Computed values

At the PBEsol level, CeHf6N9 in R-3 shows a theoretical energy gap of 0.00 eV.

At the r2SCAN level, TcV2 in I4/mmm shows an average energy of a set of vacancies of 3.77 eV.

At the r2SCAN level, CaHf2MgO6 in R-3 shows a theoretical smallest direct gap of 5.70 eV.

According to r2SCAN, Mn2Pa in Cmcm has a mass density of 10.75 g/cc, an energy relative to the most stable decomposition products of -32 meV/atom, an E_coh of 4.28 eV atom⁻¹ and a D(EF) of 0.90 per eV per atom.

According to r2SCAN, O9V5 in P-1 has a mass density of 4.38 g/cc, an energy relative to the most stable decomposition products of 102 meV/atom, an E_coh of 6.06 eV atom⁻¹ and a D(EF) of 0.10 per eV per atom.

According to r2SCAN, WTcIr2 in P4/mmm has an average energy of a set of vacancies of 2.92 eV.

At the r2SCAN level, the (0001) NRh2Zr2 surface in P-3m1 shows a surface energy per unit area of 1.26 J m-2.

At the r2SCAN+rVV10 level, AlBa12Ga3O24Te2 in Amm2 shows a volume of 15.5 Å^3/atom.

According to vdW-DF3-opt2, Pb5SSe9Sn5 in Pmc2_1 has a formation enthalpy of -0.50 eV atom⁻¹.

At the a hybrid's calculation of manganese's light (HSE06 ΔSCF on r2SCAN+U's structure, scaled to measurement) level, Al2Cd3F12 in Ia-3d shows a Mn²⁺ photoluminescence (PL) energy of 2.44 eV.

At the r2SCAN level, Ag2Ga2S3Se in C2 shows a volume of 22.3 Å^3/atom.

According to r2SCAN+U, CuIn11O48W12 in C2/m has a formation enthalpy of -2.04 eV atom⁻¹.

According to r2SCAN, the (01-15) Nb2O15Sr4Ti3 surface in R-3m has a surface energy per unit area of 1.10 J m-2.

According to r2SCAN, AlCa2FeO6 in P2_1/c has a formation enthalpy of -2.63 eV atom⁻¹.

At the r2SCAN+U level, Cr3Fe3Li4O16V2 in P-1 shows a largest atomic magnetic moment of 3.92 μB, a magnetisation μ0M of 0.00 T and a lowest energy among non-FM spin configurations, referenced to FM of -49 meV per magnetic atom.

At the vdW-DF3-opt2 level, Ge2S3Tl2 in R-3m shows a theoretical monolayer Eg,dir − Eg of 0.14 eV, an isolated-layer ionization energy IE (work function if metallic) of 4.06 eV, a vacuum level offset ΔE_vac between the two sides of an isolated layer of 0.00 eV, a theoretical bulk-to-monolayer band-gap widening of 0.54 eV and a 2D magnetization M2D of a freestanding layer of 0 μB per nm².

At the r2SCAN level, ZnBeTe2 in Pmc21 shows a mass density of 5.36 g/cc, an energy relative to the most stable decomposition products of 19 meV/atom and an E_coh of 2.95 eV atom⁻¹.

At the r2SCAN level, AgAu2 in P2/m (no spin) shows a volume of 17.4 Å^3/atom.

According to r2SCAN, BeCoNiSi in F-43m has a B0 of 219 GPa.

According to r2SCAN, La3Sb5O12 in I-43m has an EST(h⁺) of 0.82 eV and a hole polaron level above the VBM of 1.80 eV.

At the r2SCAN level, He in an interstitial position (He_i) in Cu2Ga9Ir4 in R3 shows a change in total magnetization of the cell upon insertion of one He atom of 0.00 μB.

According to r2SCAN+rVV10, Cl2Cs3I in P4/mmm has a total magnetic moment per atom of 0.00 μB/atom.

According to the study of a defect (r2SCAN, against HSE06's band edges), B incorporated on the Si sublattice (B_Si) in GeN8Si5Sr in Cm has a dopant formation energy at mid-gap of 0.48 eV.

At the optB86b-vdW level, BeLi5NaTe4 in C2/c shows a total magnetic moment per atom of 0.00 μB/atom.